Simulation summary

| Formula | Symmetry | System | Functional | Remark | Result | experiment |
|---|---|---|---|---|---|---|
| MoSn2S2Se4 | P3m1, no. 156 | at 6 GPa | DFT-LDA | - | density of states within about 0.2 eV of the Fermi energy 0.190 states/eV per atom | - |
| BaSrYSbO6 | I-4 | - | HSE06 hybrid DFT | doubtful: two programs disagree under PBEsol | calculated band gap 5.70 eV | - |
| bismuth indium selenide Bi3InSe6 | R3m, no. 160 | - | GW (G0W0@r2SCAN) | - | calculated band gap 0.89 eV | Bi1.5In0.5Se3 (alloy, R-3m): band gap 0.6 eV (film, optical) |
| magnesium copper aluminum telluride Mg2CuAlTe4 | I-42m, no. 121 | - | r2SCAN meta-GGA | - | average volume per atom 30.5 Å3/atom | - |
| ordered Sn0.4Si0.2Ge0.4 | R3m, no. 160 | - | SCAN | - | density of states within about 0.2 eV of the Fermi energy 0.091 states/eV per atom | - |
| iron platinum boride Fe2PtB2 | P4/mbm, no. 127 | - | HISS | - | density of states within about 0.2 eV of the Fermi energy 0.274 states/eV per atom; electron spin polarization in an energy window around EF -53.49 %; largest local spin magnetic moment μ_spin 2.938 μB | - |
| Mg2CdAs2O8 | P-1 | - | AM05 | doubtful: it includes the strain energy of another functional's geometry | formation energy -1.62 eV atom⁻¹ | - |
| bismuth telluride Bi8Te3 | R-3m, no. 166 | - | rev-vdW-DF2 | - | formation energy -0.11 eV atom⁻¹ | - |
| beryllium cadmium mercury telluride Be6CdHgTe8 | F-43m, no. 216 | - | SCAN | - | formation energy -0.35 eV atom⁻¹ | - |
| magnesium cadmium zinc telluride Mg3Cd2ZnTe6 | P-4m2, no. 115 | - | HSE06 hybrid DFT | - | calculated smallest valence-to-conduction band gap at the same k-point 2.334 eV; hole effective mass mh* harmonically averaged over directions 0.331 m_e | - |
| nickel platinum telluride NiPt3Te4 | Fmmm, no. 69 | +3% biaxial strain in the (001) plane | WC | - | density of states within about 0.2 eV of the Fermi energy 0.237 states/eV per atom | - |
| Nb-Ta-Co-Ir compound NbTaCo3Ir | R3m, no. 160 | - | DFT (PBEsol) | - | density of states within about 0.2 eV of the Fermi energy 1.488 states/eV per atom; electron spin polarization in an energy window around EF -5.74 %; largest local spin magnetic moment μ_spin 0.201 μB | - |
| magnesium lead zinc telluride MgPbZn4Te6 | P3m1, no. 156 | on the lattice of MgHgZn4Te6 | DD-r2SCANH | - | calculated band gap 1.72 eV | - |
| strontium magnesium titanium oxide SrMg2Ti2O7 | Cm, no. 8 | Cm order with 50% unlike pairs | DFT (PBEsol) | doubtful: it relaxed to a cell whose proportions differ from the given one's by over 8% | average volume per atom 11.3 Å3/atom | - |
| Hg2Cd3Se3Te2 | Cm, no. 8 | - | HSE06 hybrid DFT | - | D_calc 6.471 g cm⁻³; avg. NN distance rNN 2.701 angstrom; unit-cell parameter a 14.84 angstrom; length of lattice vector b 4.477 angstrom; lattice parameter c 10.94 angstrom; conventional-cell β 119.6 deg | - |
| AlGeP | P3m1 | - | DFT (PBEsol) | - | elastic stiffness c13 38.80 GPa; elastic stiffness c33 161.6 GPa; elastic stiffness c44 40.48 GPa; median photon energy hν for optical transitions 4.022 eV; isotropic Poisson ratio (VRH) 0.254; empirically estimated Vickers hardness 7.082 GPa | - |
| AgVS2 | P63/mmc | - | rMS-RPBEl | - | average volume per atom 17.4 Å3/atom | - |
| rhombohedral perovskite BiAlO3 | - | +2% biaxial strain in the (10-10) plane | r2SCAN meta-GGA | - | average volume per atom 11.4 Å3/atom | - |
| Cd6S2Se3Te | Cm, no. 8 | -1.6% biaxial strain in the (001) plane | HSE06 hybrid DFT | - | maximum distance from Se to its first-shell neighbors 2.683 angstrom; εzz (z normal to the (001) plane) 1.841 % | - |
| rubidium plutonium chloride Rb2PuCl6 | P-3m1, no. 164 | - | HSE06 hybrid DFT | doubtful | conduction-band effective mass 3.45 m_e | - |
| C4H5BrN2O | P-1 | at 1 GPa | HSE06+D3(BJ) | - | average volume per atom 10.3 Å3/atom | C4H5BrN2O (P-1) at ambient pressure: volume 11.53 Å³/atom (293 K, diffraction) |
| TiRuCu | I4mm | - | MACE-MPA-0 (machine-learned potential) | - | VRH shear modulus G 64.71 GPa; Young's modulus E in the Hill approximation 168.8 GPa; elastic stiffness c11 205.6 GPa; elastic stiffness c12 128.4 GPa; elastic stiffness c13 96.90 GPa; elastic stiffness c33 236.1 GPa | - |
| 3R delafossite YCuO2 | - | +1.2% biaxial strain in the (10-10) plane | r2SCAN meta-GGA | - | ΔE vs. the undeformed cell 3.341 meV atom⁻¹; ⟨σ∥⟩ (tension positive) 3.035 GPa | - |
| V4InC2As | P-6m2, no. 187 | - | PET-OMat-S (machine-learned potential) | - | formation energy -0.48 eV atom⁻¹ | - |